ScAlO3 (space group R32), R32 ordering, 88% unlike pairs
functional: rigid-ion Morse (force field)
volume per atom: 10 Å3/atom
measured: ScAlO3 (Pnma): volume = 9.30 Å³/atom (283 K, diffraction)

MnNi9Ga2 (space group P4/mmm)
functional: GGA-PBE
volume per atom: 11 Å3/atom

ScMn2Co5B2 (space group P4/mbm)
functional: GGA-PBE
volume per atom: 11 Å3/atom

Pb3Zn2SeTe4 (space group C2/m)
functional: PET-MAD-S 1.6 (machine-learned potential)
volume per atom: 32 Å3/atom

Ir2Pd3 (space group Immm)
functional: MACE-MPA-0 (machine-learned potential)
volume per atom: 15 Å3/atom

Pb3Ge3WO12 (space group R3), (0001) biaxial strain, ε = +1%
functional: GGA-PBEsol
volume per atom: 17 Å3/atom

HfSn3O8 (space group Pmmm), (010) biaxial strain, ε = +1.5%
functional: GGA-PBE
volume per atom: 13 Å3/atom

3R-CuInO2, (11-20) biaxial strain, ε = +2.25%
functional: PW91
volume per atom: 15 Å3/atom
measured: unstrained CuInO2 (R-3m): volume = 13.60 Å³/atom (diffraction)

W2IrPt (space group Pmm2), (100) biaxial strain, ε = -0.75%
functional: GGA-PBEsol
volume per atom: 15 Å3/atom

TaVF (space group Cm), (001) biaxial strain, ε = +3%
functional: DFT-LDA
volume per atom: 13 Å3/atom

cubic perovskite SnHfO3
functional: PET-OMAD-S (machine-learned potential)
volume per atom: 14 Å3/atom

C (space group Fd-3m), +1% biaxial strain in the (111) plane
functional: AIREBO (force field)
volume per atom: 6 Å3/atom
measured: unstrained C (Fd-3m): volume = 5.67 Å³/atom (323 K, diffraction)

La2NiTiO6 (space group Fm-3m)
functional: GGA-PBEsol
remark: not the ground state
volume per atom: 12 Å3/atom

Ti (space group Fm-3m)
functional: PET-OMat-S (machine-learned potential)
volume per atom: 17 Å3/atom
measured: Ti (P63/mmc): volume = 17.66 Å³/atom (diffraction)

Pb7S4Se3 (space group R-3m), R-3m ordering, 29% unlike pairs
functional: AM05
volume per atom: 27 Å3/atom

LaLuAl2O6 (space group I-42m), (100) biaxial strain, ε = +1.2%
functional: GGA-PBEsol
volume per atom: 10 Å3/atom